Simulation summary

## titanite-type CaGe$_{2}$O$_{5}$ (C2/c, No. 15), under biaxial strain of +1% in the (001) plane
DFT (r2SCAN) results
remark: without LO-TO splitting
highest Γ-point phonon frequency: 867 cm-1

## cadmium indium telluride (CdIn$_{2}$Te$_{4}$) (I4/m, No. 87)
PET-OMAD-S (machine-learned potential) results
remark: without LO-TO splitting
highest Γ-point phonon frequency: 187 cm-1
expt.: CdIn2Te4 (I-42m): highest zone-centre phonon 169 cm⁻¹ (infrared reflectivity)

## calcium fluoride (CaF$_{2}$) (Fm$\bar{3}$m, No. 225), shear strain of +2.25% between the [110] and [001] directions
DFT (PBEsol) results
remark: without LO-TO splitting
highest Γ-point phonon frequency: 321 cm-1
expt.: unstrained CaF2 (fluorite, Fm-3m): highest zone-centre phonon 320 cm⁻¹ (Raman spectroscopy)

## MgCdZnO$_{3}$ (P3m1, No. 156), under biaxial strain of -1.5% in the (0001) plane
DFT (PBEsol) results
remark: without LO-TO splitting
highest Γ-point phonon frequency: 605 cm-1

## GaAl$_{3}$As$_{3}$Sb (Cm, No. 8), under biaxial strain of -0.5% in the (100) plane
DFT (r2SCAN) results
remark: without LO-TO splitting
highest Γ-point phonon frequency: 363 cm-1

## Ca$_{3}$Cd$_{2}$ (Immm, No. 71)
DFT (PBEsol) results
remark: without LO-TO splitting
highest Γ-point phonon frequency: 182 cm-1

## K6Cu2IBr3 (C2)
PET-MAD-S 1.6 (machine-learned potential) results
remark: without LO-TO splitting
highest Γ-point phonon frequency: 133 cm-1

## Al3AsSb2 (Pmm2)
DFT (r2SCAN) results
remark: without LO-TO splitting
highest Γ-point phonon frequency: 358 cm-1

## Ba$_{2}$LiO$_{2}$Br (R$\bar{3}$m, No. 166), at the lattice parameters of Sr$_{2}$LiO$_{2}$Br
DFT (PBEsol) results
remark: without LO-TO splitting
highest Γ-point phonon frequency: 973 cm-1

## In$_{4}$LaY (F$\bar{4}$3m, No. 216)
DFT (PBEsol) results
remark: without LO-TO splitting
highest Γ-point phonon frequency: 207 cm-1

## In5GaSb5As (P3m1)
DFT (PBEsol) results
remark: without LO-TO splitting
highest Γ-point phonon frequency: 205 cm-1

## VTaGe4 (C2/m)
DFT (PBEsol) results
remark: without LO-TO splitting
highest Γ-point phonon frequency: 252 cm-1

## C2H6Zn (P21/c), at 1.5 GPa
rVV10 results
remark: without LO-TO splitting
highest Γ-point phonon frequency: 3048 cm-1

## RbY$_{2}$AgS$_{4}$ (P$\bar{6}$m2, No. 187)
PET-OMAD-S (machine-learned potential) results
remark: without LO-TO splitting
highest Γ-point phonon frequency: 320 cm-1

## MgScSn$_{2}$ (P4/mmm, No. 123)
AM05 results
remark: without LO-TO splitting
highest Γ-point phonon frequency: 235 cm-1

## ScAg$_{2}$Ga$_{2}$ (I4/mmm, No. 139), at the lattice parameters of YAg$_{2}$Ga$_{2}$
hybrid DFT (HSE06) results
remark: without LO-TO splitting
highest Γ-point phonon frequency: 262 cm-1

## Zr3HfAl8 (P3m1)
DFT (PBEsol) results
remark: without LO-TO splitting
highest Γ-point phonon frequency: 488 cm-1

## BaAu$_{2}$Sn$_{2}$ (I4/mmm, No. 139), at the lattice parameters of BaAu$_{2}$Ga$_{2}$
hybrid DFT (HSE06) results
remark: without LO-TO splitting
highest Γ-point phonon frequency: 180 cm-1

## gallium monochloride (GaCl) (C2/m, No. 12), shear strain of +1.2% between the [100] and [010] directions
optPBE-vdW results
remark: without LO-TO splitting
highest Γ-point phonon frequency: 298 cm-1

## PtPdCuSn (I$\bar{4}$m2, No. 119)
DFT (PBEsol) results
remark: without LO-TO splitting
highest Γ-point phonon frequency: 192 cm-1

## AgCuIn$_{2}$Te$_{4}$ (I$\bar{4}$2m, No. 121), under biaxial strain of +1% in the (001) plane
N12 results
remark: without LO-TO splitting
highest Γ-point phonon frequency: 168 cm-1

## V$_{2}$GeN (P6$_{3}$/mmc, No. 194), at the lattice parameters of Ti$_{2}$GeN
DFT (r2SCAN) results
remark: without LO-TO splitting
highest Γ-point phonon frequency: 543 cm-1

## InGa$_{4}$PAs$_{4}$ (R3m, No. 160), under biaxial strain of +0.75% in the (0001) plane
DFT (PBEsol) results
remark: without LO-TO splitting
highest Γ-point phonon frequency: 350 cm-1

## MgHfIrRh (F$\bar{4}$3m, No. 216)
hybrid DFT (HSE06) results
remark: without LO-TO splitting
highest Γ-point phonon frequency: 307 cm-1